Calculated properties

1. C54 TiSi$_2$ in Fddd, ruthenium-on-titanium substitution ($\mathrm{Ru_{Ti}}$), 1 out of 12: r²SCAN lattice constant a 4.748 Å, lattice constant b 8.197 Å, lattice constant c 8.511 Å, mean distance from the doped site to its 10 nearest neighbours 2.664 Å, change in volume per atom -1.107 %
2. tungsten arsenide WAs$_2$ in C2/m: r²SCAN lattice constant a 9.076 Å, lattice constant b 3.349 Å, lattice constant c 7.713 Å [measured: a = 9.085, b = 3.318, c = 7.69 Å (powder, X-ray diffraction, on the paper's own axes)]
3. LaSb$_5$O$_{12}$ in R$\bar{3}$m, bismuth-on-antimony substitution ($\mathrm{Bi_{Sb}}$) (6-fold site), 1 out of 10: r²SCAN lattice constant a 7.343 Å, lattice constant c 16.62 Å, mean distance from the doped site to its 6 nearest neighbours 2.089 Å, change in volume per atom 1.661 %
4. Rb4IrO4 in I4/m: r²SCAN (remark: not the ground state) lattice constant a 8.175 Å, lattice constant c 5.630 Å
5. strontium iron chromium oxide SrFeCr$_2$O$_8$ in P$\bar{3}$, chlorine-on-oxygen substitution ($\mathrm{Cl_{O}}$) (1-fold site), 1 out of 24: r²SCAN lattice constant a 5.453 Å, lattice constant c 6.782 Å, mean distance from the doped site to its nearest neighbour 2.220 Å, change in volume per atom 2.247 %
6. ZnV2O6 in C2, Mg substituting for V, 1 in 8: GGA-PBEsol lattice constant a 9.823 Å, lattice constant b 3.578 Å, lattice constant c 6.869 Å, mean distance from the doped site to its 2 nearest neighbours 1.961 Å, change in volume per atom 0.211 %
7. RbAuCl4 in C2/c: HSE lattice constant a 12.66 Å, lattice constant b 6.011 Å, lattice constant c 10.31 Å [measured: b = 5.902 Å (crystal structure determination, on the paper's own axes)]
8. TiTa5 in P21/m: r²SCAN lattice constant a 5.720 Å, lattice constant b 4.659 Å, lattice constant c 8.537 Å, density 14.76 g/cm³, mean distance to the nearest neighbour 2.832 Å, β of the conventional cell 109.5 °
9. CaLaAsSe in R3m: r²SCAN lattice constant a 4.333 Å, lattice constant c 20.95 Å
10. Ba2TiFeO6 in Fm-3m: r²SCAN lattice constant a 7.941 Å
11. KNa$_2$BO$_3$ in Pmmn, silver-on-sodium substitution ($\mathrm{Ag_{Na}}$), 1 out of 8: r²SCAN lattice constant a 5.573 Å, lattice constant b 6.053 Å, lattice constant c 5.553 Å, mean distance from the doped site to its 5 nearest neighbours 2.446 Å, change in volume per atom 1.087 %
12. MnPdNiGa in I-4m2, Si substituting for Ga, 20% Si: r²SCAN lattice constant a 3.917 Å, lattice constant c 6.890 Å, mean distance from the doped site to its 12 nearest neighbours 2.629 Å, change in volume per atom -0.857 %
13. BaAg2SiSTe3 in P1, Bi substituting for Te (site 3 of 3), 16.7% Bi: r²SCAN lattice constant a 6.559 Å, lattice constant b 6.877 Å, lattice constant c 7.070 Å, mean distance from the doped site to its 3 nearest neighbours 2.821 Å, change in volume per atom 0.436 %
14. WMo2CrN4 in P-6m2, P substituting for N (next to 3 Mo and 3 W), 1 in 16: r²SCAN lattice constant a 2.839 Å, lattice constant c 11.31 Å, mean distance from the doped site to its 6 nearest neighbours 2.309 Å, change in volume per atom 3.288 %
15. tungsten molybdenum germanide WMoGe$_4$ in P4/mmm: r²SCAN lattice constant a 3.321 Å, lattice constant c 8.185 Å, density 10.49 g/cm³, mean distance to the nearest neighbour 2.667 Å, shortest distance between two atoms 2.644 Å
16. magnesium cadmium zinc sulfide Mg$_3$Cd$_2$ZnS$_6$ in P3m1, aluminum-on-zinc substitution ($\mathrm{Al_{Zn}}$), 1 out of 4: r²SCAN lattice constant a 4.042 Å, lattice constant c 19.71 Å, mean distance from the doped site to its 4 nearest neighbours 2.333 Å, change in volume per atom 0.786 %
17. lanthanum bismuth oxide La$_2$BiO$_2$ in I4/mmm, fluorine-on-oxygen substitution ($\mathrm{F_{O}}$), 1 out of 10: r²SCAN lattice constant a 4.091 Å, lattice constant c 13.99 Å, mean distance from the doped site to its 4 nearest neighbours 2.502 Å, change in volume per atom -1.047 %
18. rubidium ruthenium chloride RbRuCl$_6$ in R$\bar{3}$m, bromine-on-chlorine substitution ($\mathrm{Br_{Cl}}$), 1 out of 24: HSE lattice constant a 10.06 Å, lattice constant c 8.509 Å, mean distance from the doped site to its nearest neighbour 2.425 Å, change in volume per atom 1.062 %
19. Zr$_2$N$_2$Te in P6$_3$/mmc, arsenic-on-tellurium substitution ($\mathrm{As_{Te}}$), 1 out of 6: r²SCAN lattice constant a 3.682 Å, lattice constant c 14.06 Å, mean distance from the doped site to its 18 nearest neighbours 3.349 Å, change in volume per atom -1.415 %
20. Ti$_2$RhPtAg$_2$Al$_2$ in P$\bar{4}$m2: r²SCAN lattice constant a 4.427 Å, lattice constant c 6.284 Å, density 8.943 g/cm³, mean distance to the nearest neighbour 2.709 Å, mean distance from Ag to its 8 nearest neighbours 2.715 Å
21. red lead (Pb$_3$O$_4$): HSE lattice constant a 8.947 Å, lattice constant c 6.609 Å [measured: a = 8.815, c = 6.565 Å (minium)]
22. lithium niobium oxide LiNb$_3$O$_8$ in P2$_1$/m, zinc-on-lithium substitution ($\mathrm{Zn_{Li}}$), 1 out of 4: r²SCAN lattice constant a 3.817 Å, lattice constant b 8.832 Å, lattice constant c 10.48 Å, mean distance from the doped site to its 3 nearest neighbours 1.861 Å, change in volume per atom 0.135 %
23. Sb4SeTe5 in R3m: r2SCAN+D3(BJ) lattice constant a 4.236 Å, lattice constant c 61.11 Å
24. Zr$_7$TaC$_4$N$_4$ in Pm: r²SCAN lattice constant a 7.799 Å, lattice constant b 3.213 Å, lattice constant c 7.864 Å
25. Hg$_2$Zn$_2$S$_3$Se in Pm, arsenic-on-sulfur substitution ($\mathrm{As_{S}}$) (site 2 of 3), 1 out of 12: r²SCAN lattice constant a 7.005 Å, lattice constant b 4.043 Å, lattice constant c 7.077 Å, mean distance from the doped site to its 4 nearest neighbours 2.455 Å, change in volume per atom 0.466 %
26. SnGe$_7$C$_2$ in I$\bar{4}$m2: GGA-PBEsol lattice constant a 3.707 Å, lattice constant c 27.62 Å, density 5.697 g/cm³, mean distance to the nearest neighbour 2.246 Å, shortest distance between two atoms 2.110 Å
27. PtCo$_7$Si$_3$Ge in Pm: r²SCAN lattice constant a 5.037 Å, lattice constant b 3.764 Å, lattice constant c 7.108 Å
28. scandium iron carbide Sc$_2$FeC$_2$ in C2/m, ruthenium-on-iron substitution ($\mathrm{Ru_{Fe}}$), 1 out of 6: GGA-PBEsol lattice constant a 10.17 Å, lattice constant b 4.609 Å, lattice constant c 6.216 Å, mean distance from the doped site to its 3 nearest neighbours 1.957 Å, change in volume per atom 1.088 %
29. yttrium iridium platinum silicide YIrPtSi$_2$ in P4/nmm: r²SCAN lattice constant a 4.108 Å, lattice constant c 9.939 Å
30. strontium calcium uranium oxide SrCaU$_2$O$_8$ in P2/m: GGA-PBEsol lattice constant a 6.449 Å, lattice constant b 3.861 Å, lattice constant c 6.693 Å
31. PtSTe in Pm, P substituting for Te (site 1 of 4), 1 in 8: r2SCAN+D3(BJ) lattice constant a 6.548 Å, lattice constant b 3.778 Å, lattice constant c 10.09 Å, mean distance from the doped site to its 3 nearest neighbours 2.423 Å, change in volume per atom -4.766 %
32. ZrMnZn4 in F-43m: GGA-PBEsol lattice constant a 7.003 Å, density 7.886 g/cm³, mean distance to the nearest neighbour 2.608 Å, mean distance from Zn to its 6 nearest neighbours 2.476 Å